Computed values

- CaAl2S4 (I422), +0.8% uniaxial strain along [100]: GW (G₀W₀@r2SCAN) calculated minimum direct band gap 5.638 eV; vs experiment: unstrained CaAl2S4 (Fddd): band gap = 4.83 eV (single crystal, 13 K, optical absorption)
- Cd1 Hg1 Mg1 Pb1 Se4 (I-4, #82): DFT (LDA) calculated minimum direct band gap 1.517 eV
- Cl6 Ga1 Y1 (Fm-3m, #225): revPBE0 calculated minimum direct band gap 4.405 eV
- Sb2Te3 (P-3m1): HSE06+D3 calculated minimum direct band gap 0.607 eV
- LaAsO4 (lanthanum arsenate) (I4_1/amd, #141), ε_biax = -3% in the (001) plane: BLYP calculated minimum direct band gap 4.218 eV
- H6 Rh1 Y1 (R-3m, #166), -3% [0001] uniaxial strain: DFT-HSE06 calculated minimum direct band gap 3.072 eV, strain energy 2.937 meV/atom, uniaxial stress (tension positive) -3.626 GPa
- PbS (Cmcm): DFT (LDA) calculated minimum direct band gap 1.002 eV; vs experiment: PbS (rocksalt, Fm-3m): smallest direct gap = 0.41 eV (300 K)
- Ag1 In1 S1 Te1 (I2_12_12_1, #24): HSE03 calculated minimum direct band gap 0.954 eV
- BaScGeF (P4/nmm), on the lattice of BaScSiF: DFT-r2SCAN calculated minimum direct band gap 0.893 eV
- As1 B4 Bi1 Sb2 (Amm2, #38), ε_biax = -0.8% in the (001) plane: evGW0@r2SCAN calculated minimum direct band gap 1.094 eV, 50th-percentile optical transition energy 5.385 eV
- PbCd3SeTe3 (Pmm2), +0.5% biaxial strain in the (001) plane: B3LYP calculated minimum direct band gap 2.582 eV
- Be2 Hg3 S1 Se4 (I-4m2, #119): DFT-HSE06 calculated minimum direct band gap 0.647 eV
- As1 S3 Sc3 (Cm, #8): evGW0@r2SCAN calculated minimum direct band gap 3.711 eV, 50th-percentile optical transition energy 6.597 eV
- C3H3IN2O3 (P2_1/m, #11), pressure: 4.5 GPa: DFT (LDA) calculated minimum direct band gap 2.188 eV
- Ba2 Hf1 O1 S3 (Immm, #71), ε_biax = -0.5% in the (001) plane: GW (G₀W₀@r2SCAN) calculated minimum direct band gap 3.054 eV
- MgTe (F-43m), -3% uniaxial strain along [111]: DFT-HSE06 calculated minimum direct band gap 3.135 eV, strain energy 4.666 meV/atom, uniaxial stress (tension positive) -1.412 GPa; vs experiment: unstrained MgTe (F-43m): band gap = 3.67 eV (2 K)
- In2 S2 Se3 Zn2 (P-3m1, #164): LDA (VWN) (remark: doubtful: the gap is so narrow that the bands may be crossed or inverted) calculated minimum direct band gap 0.148 eV
- As2 O6 U1 (P-3m1, #164): DFT-HSE06 calculated minimum direct band gap 2.786 eV, hole eff. mass (directional harmonic avg.) 1.720 m0
- 36H-silicon carbide, under +6.75% shear between [0001] and [11-20]: TASK calculated minimum direct band gap 3.370 eV; vs experiment: unstrained SiC (cubic, F-43m): smallest direct gap = 6.0 eV (300 K)
- F4 Sr1 Zn1 (I4_1/a, #88), ε_biax = +1% in the (100) plane: DFT (LDA) calculated minimum direct band gap 5.156 eV
- Al1 Bi1 O3 (C2/m, #12), (001) in-plane biaxial strain of +2%, no out-of-plane cell relaxation: DFT-HSE06 calculated minimum direct band gap 4.199 eV, 50th-percentile optical transition energy 7.811 eV
- Ir2 S1 Se1 Sn2 (Pc, #7), ε_biax = -2.4% in the (010) plane: DFT-HSE06 calculated minimum direct band gap 1.493 eV, strain energy 21.88 meV/atom, mean in-plane stress (negative in compression) -7.803 GPa
- CsSnI2Br (Pmmm): optB88-vdW calculated minimum direct band gap 1.847 eV; vs experiment: CsSnI2Br (alloy, Pm-3m): band gap = 1.37 eV (film, optical absorption onset)
- In2O3 (C2/m), -1.5% biaxial strain in the (001) plane: GW (G₀W₀@r2SCAN) calculated minimum direct band gap 1.884 eV; vs experiment: unstrained In2O3 (cubic, Ia-3): band gap = 2.8 eV
- Hg4 S3 Te3 Zn2 (P3m1, #156), pressure: 1.5 GPa: B3LYP calculated minimum direct band gap 0.603 eV
- Ag1 Al1 Ca2 Te4 (I-42m, #121): DFT-r2SCAN calculated minimum direct band gap 2.231 eV
- C2H3P (Cmc2_1, #36), pressure: 1.5 GPa: DD-r2SCANH calculated minimum direct band gap 5.463 eV
- Ge1 Pt2 Se2 Sn1 (P2_1, #4), (001) in-plane biaxial strain of -4.5%, no out-of-plane cell relaxation: AM05 calculated minimum direct band gap 0.999 eV
- wurtzite CdTe (P63mc): B3PW91 calculated minimum direct band gap 1.829 eV; vs experiment: CdTe (P63mc): band gap = 1.47 eV (film, UV-Vis absorption)
- AsCl5 (C2/m), at 1.5 GPa: TASK calculated minimum direct band gap 1.976 eV
- Cd5 Mg1 Se4 Te2 (P3m1, #156), -0.8% [11-20] uniaxial strain: SOGGA (remark: doubtful: the gap is so narrow that the bands may be crossed or inverted) calculated minimum direct band gap 0.107 eV
- MgCdTe2 (P-4m2): DFT-r2SCAN calculated minimum direct band gap 1.947 eV